Computed values

PET-OMAD-S (machine-learned potential) run on xenotime-type LuAsO₄ (remark: without LO-TO splitting) finished: highest zone-center phonon = 832 cm⁻¹; vs measured: highest zone-centre phonon 905 cm⁻¹ (polarised Raman)